First-principles data

DFT-PBEsol gives SnAlAg (F-43m, #216) a compression modulus of 74 GPa.
DFT-PBEsol gives NiRh (P4/mmm, #123) a compression modulus of 262 GPa.
DFT-PBEsol predicts that Li2KBN2 (I4/mmm, #139) has a compression modulus of 59 GPa.
DFT-PBEsol predicts that AlZnCu4Zr2 (P-3m1, #164) has a compression modulus of 140 GPa.
DFT-PBEsol predicts that GaHg2CuS4 (I-4, #82) has a compression modulus of 72 GPa.
DFT-r2SCAN gives rock salt RbCl (Fm-3m, #225) a compression modulus of 17 GPa. Measurements on it find a bulk modulus of 15.6 GPa (rocksalt, 293 K).
PET-MAD-S 1.6 (machine-learned potential) predicts that Ga3Au2Ca (P6/mmm, #191) has a compression modulus of 72 GPa.
DFT-PBEsol gives AlGa2PtLa (Imm2, #44) a compression modulus of 100 GPa.
DFT-r2SCAN gives Sn7C (P-43m, #215) a compression modulus of 53 GPa.
rVV10 predicts that SnPdTe4 (C2/m, #12) has a compression modulus of 42 GPa.
PET-OMat-S (machine-learned potential) predicts that Al2NiCo2 (R3m, #160) has a compression modulus of 158 GPa.
DFT-PBEsol gives Li2SiSe3 (Cc, #9) a compression modulus of 31 GPa.
DFT-PBEsol predicts that CuAu3Mn2 (P4/mmm, #123) has a compression modulus of 149 GPa.
DFT-PBEsol gives Be4NaSb3 (R-3m, #166) a compression modulus of 46 GPa.
HSE06+D3(BJ) gives GaAl3TeSe2S (Pm, #6) a compression modulus of 35 GPa.
PET-OMAD-S (machine-learned potential) predicts that zinc blende MgSe has a compression modulus of 44 GPa. Measurements on MgSe (Fm-3m) find a bulk modulus of 62.8 GPa (powder, energy-dispersive X-ray diffraction under pressure).